Simulation summary

| Compound | Space group | System | Functional | Remark | Result | experiment |
|---|---|---|---|---|---|---|
| AsBi₃Se₂Te₄ | Imm2, orthorhombic | - | PET-MAD-S 1.6 (machine-learned potential) | - | lowest optical-branch frequency at the BZ center (negative for an imaginary mode) -40.53 1/cm | - |
| Tl₂SnCl₆ | Fm-3m, cubic | +1.5% (001) biaxial strain | DFT (PBEsol) | - | lowest optical-branch frequency at the BZ center (negative for an imaginary mode) -36.94 1/cm; average high-frequency dielectric constant 3.994; orientationally averaged refractive index in the long-wavelength limit 1.999 | unstrained Tl2SnCl6 (Fm-3m): refractive index = 1.886 (powder, at 589 nm, grain immersion in white light) |
| HfW3C2N2 | R-3m | - | DFT (PBEsol) | - | lowest optical-branch frequency at the BZ center (negative for an imaginary mode) 19.05 1/cm | - |
| RhCuO3 | C2/m | - | CHGNet 0.3.0 (machine-learned potential) | - | lowest optical-branch frequency at the BZ center (negative for an imaginary mode) 62.75 1/cm | - |
| MnFe3Ga4 | P4/mmm | - | DFT-LDA | - | lowest optical-branch frequency at the BZ center (negative for an imaginary mode) 103.0 1/cm | - |
| FePdP | P4/nmm | - | DFT (PBEsol) | - | lowest optical-branch frequency at the BZ center (negative for an imaginary mode) 77.88 1/cm; reflectivity R(λ = 589 nm) 51.73 %; refractive index at 193 nm 2.036; absorption index k at 193 nm 1.550 | - |
| Zr₃GeP | Cmcm, orthorhombic | - | PET-MAD-S 1.6 (machine-learned potential) | doubtful: it relaxed to a cell whose proportions differ from the given one's by over 8% | lowest optical-branch frequency at the BZ center (negative for an imaginary mode) 95.44 1/cm | - |
| B₃AlN₄ | Amm2, orthorhombic | - | DFT (r2SCAN) | - | lowest optical-branch frequency at the BZ center (negative for an imaginary mode) 325.3 1/cm | - |
| NiTa₂Se₆ | C2/m, monoclinic | - | rVV10 | - | lowest optical-branch frequency at the BZ center (negative for an imaginary mode) 49.13 1/cm | - |
| Mg₄Zr₄CuPd₇ | Cm, monoclinic | - | SevenNet-0 (machine-learned potential) | - | lowest optical-branch frequency at the BZ center (negative for an imaginary mode) 52.98 1/cm | - |
| Pd₂In₃Bi | Fmm2, orthorhombic | - | PET-OMat-S (machine-learned potential) | - | lowest optical-branch frequency at the BZ center (negative for an imaginary mode) 54.58 1/cm | - |
| PdCdIn₄ | P4/mmm, tetragonal | - | PET-OMat-S (machine-learned potential) | - | lowest optical-branch frequency at the BZ center (negative for an imaginary mode) 60.34 1/cm | - |
| C₁₄H₈Te₂ | P2₁/c, monoclinic | - | HSE06+D3(BJ) | - | lowest optical-branch frequency at the BZ center (negative for an imaginary mode) 25.03 1/cm | - |
| Rh5Co7 | P3m1 | - | MACE-MPA-0 (machine-learned potential) | - | lowest optical-branch frequency at the BZ center (negative for an imaginary mode) 36.13 1/cm | - |
| Rh₃Au₅ | I-4m2, tetragonal | - | PET-OMat-S (machine-learned potential) | - | lowest optical-branch frequency at the BZ center (negative for an imaginary mode) 61.47 1/cm | - |
| Zn4NiCuGa2 | P4/mmm | - | PET-OMat-S (machine-learned potential) | - | lowest optical-branch frequency at the BZ center (negative for an imaginary mode) -67.13 1/cm | - |
| Cd₂Zn₂S₃Se | P3m1, trigonal | - | PET-MAD-S 1.6 (machine-learned potential) | - | lowest optical-branch frequency at the BZ center (negative for an imaginary mode) 35.43 1/cm | - |
| Nb₄Mo | R-3m, rhombohedral | - | hybrid DFT (HSE06) | - | lowest optical-branch frequency at the BZ center (negative for an imaginary mode) 166.6 1/cm | - |
| TiSiP | P4/nmm, tetragonal | - | SevenNet-l3i5 (machine-learned potential) | - | lowest optical-branch frequency at the BZ center (negative for an imaginary mode) 117.7 1/cm | - |
| IrCo₄Ni₂ | R3m, rhombohedral | - | PET-OMat-S (machine-learned potential) | - | lowest optical-branch frequency at the BZ center (negative for an imaginary mode) 57.18 1/cm | - |
| RuPt₄Zn | P4/mmm, tetragonal | - | DFT (PBEsol) | - | lowest optical-branch frequency at the BZ center (negative for an imaginary mode) 63.85 1/cm | - |
| Ti2RhAl5 | C2/m | - | hybrid DFT (HSE06) | - | lowest optical-branch frequency at the BZ center (negative for an imaginary mode) -77.91 1/cm | - |
| LuAl₂GaN₄ | Cmmm, orthorhombic | - | SevenNet-l3i5 (machine-learned potential) | - | lowest optical-branch frequency at the BZ center (negative for an imaginary mode) 89.74 1/cm | - |
| ZrTi2N | Cmmm | - | DFT (PBEsol) | - | lowest optical-branch frequency at the BZ center (negative for an imaginary mode) 176.9 1/cm | - |
| CdTiSO₆ | P-31c, trigonal | - | PET-MAD-S 1.6 (machine-learned potential) | - | lowest optical-branch frequency at the BZ center (negative for an imaginary mode) 89.33 1/cm | - |
| Fe4IrAl5 | P4/mmm | - | PET-OMat-S (machine-learned potential) | - | lowest optical-branch frequency at the BZ center (negative for an imaginary mode) 84.16 1/cm | - |
| Au₃Ge | I4/mmm, tetragonal | - | DFT (r2SCAN) | - | lowest optical-branch frequency at the BZ center (negative for an imaginary mode) 30.46 1/cm | - |
| HgSbP | R3m, rhombohedral | - | SevenNet-0 (machine-learned potential) | doubtful: it relaxed to a cell whose proportions differ from the given one's by over 8% | lowest optical-branch frequency at the BZ center (negative for an imaginary mode) 16.23 1/cm | - |
| RbHgCO₃F | P-6m2, hexagonal | - | SevenNet-0 (machine-learned potential) | - | lowest optical-branch frequency at the BZ center (negative for an imaginary mode) -210.0 1/cm | - |
| TiVCSi | P-3m1 | - | HSE12s | - | lowest optical-branch frequency at the BZ center (negative for an imaginary mode) 137.2 1/cm | - |
| MoV₃O₈ | P2/m, monoclinic | - | PET-OMat-S (machine-learned potential) | doubtful: it relaxed to a cell whose proportions differ from the given one's by over 8% | lowest optical-branch frequency at the BZ center (negative for an imaginary mode) 124.1 1/cm | - |
| Ca3Mg2Ge4 | C2/m | - | SevenNet-0 (machine-learned potential) | - | lowest optical-branch frequency at the BZ center (negative for an imaginary mode) 52.43 1/cm | - |